DFT results

PBE run on TiTaSi4, (110) film, about 8 Å thick (on the ordered crystal's own axes), with Ge for the outermost Si finished: calculated VBM–CBM gap = 0.00 eV
MACE-MPA-0 (machine-learned potential) run on (010)-oriented ScNbSiGe surface [Pmc2₁], film 5.2 angstroms in thickness finished: E_surf = 1.73 J m⁻²
r²SCAN run on (0001)-oriented hexagonal NbSi₂ surface, film 6.6 angstroms in thickness finished: work function φ = 4.09 eV [experiment: NbSi2 (P6222): work function = 4.19 eV (298 K)]
HSE03 run on ordered NbWTe₁.₅Se₂.₅, two-dimensional (2D) nanosheet (remark: doubtful: the step to a band edge, which was taken from another method's bands, may not hold here) finished: IP = 5.47 eV
SevenNet-0+D3(BJ) (machine-learned potential) run on ordered W₀.₅Mo₀.₅Se₂ [Pmma], two-dimensional (2D) nanosheet, 1 layer thick finished: cleaving energy = 0.55 J m⁻²
r2SCAN+D3(BJ) run on HfNbS4 [P-3m1], Sc substituting for Hf, 1 in 4 finished: mean density of states in a window of roughly ±0.4 eV centred on E_F = 0.383 states/eV per atom
AM05 run on (112̄0)-oriented ordered KCl₀.₆Br₀.₄ surface [R3̄m], film 9.0 angstroms in thickness (remark: doubtful: it includes the strain energy of another functional's geometry) finished: E_surf = 0.24 J m⁻²
PBEsol run on ordered Sn₀.₅Ge₀.₅O₂ [Cmmm] finished: calculated largest eigenvalue gap in the neighborhood of the Fermi level = 0.958 eV, calculated HOMO-LUMO energy gap ΔE_HL = 0.958 eV
PBE run on Sc₂YAlSi₄O₁₄ [C2] finished: formation energy from the elements = -3.06 eV per atom
PBEsol run on ordered In₀.₅Al₀.₅P₀.₅As₀.₅ [R3m], Zn_In center, at a (0001) biaxial strain of -1.5% (ordered structure's axes), site fraction 1/7 finished: lattice parameter a = 4.014 Å, lattice constant c = 20.16 Å, avg. dopant–NN distance (4 neighbors) = 2.391 Å, relative change in mean atomic volume = -0.481 %
SevenNet-0 (machine-learned potential) run on (112̄0)-oriented InGa₂AsSb₂ surface [P3m1], film 6.5 angstroms in thickness finished: E_surf = 0.38 J m⁻²
PBE run on (001)-oriented rutile TiO₂ surface [P4₂/mnm], film 4.5 angstroms in thickness finished: IP = 5.43 eV [experiment: ionisation energy = 7.36 eV (single crystal, (001) face, photoelectron spectroscopy)]